formula	space group	functional	computed bandgap energy [eV]	measured
cubic CdMg3Te4	P-43m	HSE06	2.75	CdMg3Te4 (alloy, F-43m): band gap 2.8 eV (film)